DFT results

According to DFT (r2SCAN), cubic chromium(III) telluride (space group Ia-3, cubic) has an average volume per atom of 26.4 Å³/atom. Experimentally, Cr2Te3 (P-31c) has a volume of 24.27 Å³/atom (diffraction).
At the DFT (r2SCAN) level, trigonal Li2SnCl6 (space group P-31c, trigonal) shows an average volume per atom of 22.3 Å³/atom.